Simulation summary

Compound & Symmetry & measured & Functional & Volume [Å³ per atom] \\
\hline
Nb5RuCN5 & P3m1 & - & PET-OMat-S (machine-learned potential) & 11.2 \\
MgB & R-3m & - & r2SCAN+rVV10 & 12.6 \\
indium hafnium oxide (In$_{2}$Hf$_{2}$O$_{7}$) & C2/m & - & PBEsol & 14.9 \\
CsSbS$_{2}$ & R$\bar{3}$m & CsSbS2 (P21/c): volume 32.64 Å³/atom (diffraction) & vdW-DF-C09 & 28.9 \\
InGaSb$_{2}$P$_{4}$ & Amm2 & - & HSEsol & 20.7 \\
Pt-Pd-Pb compound PtPdPb$_{4}$ & P4/mmm & - & HSE06 & 25.5 \\
scandium indium yttrium nitride (Sc$_{2}$InYN$_{4}$) & C2/m & - & PET-OMat-S (machine-learned potential) & 12.7 \\
Mg-Sc-Ru compound Mg$_{3}$Sc$_{4}$Ru & P4/mmm & - & r2SCAN & 21.8 \\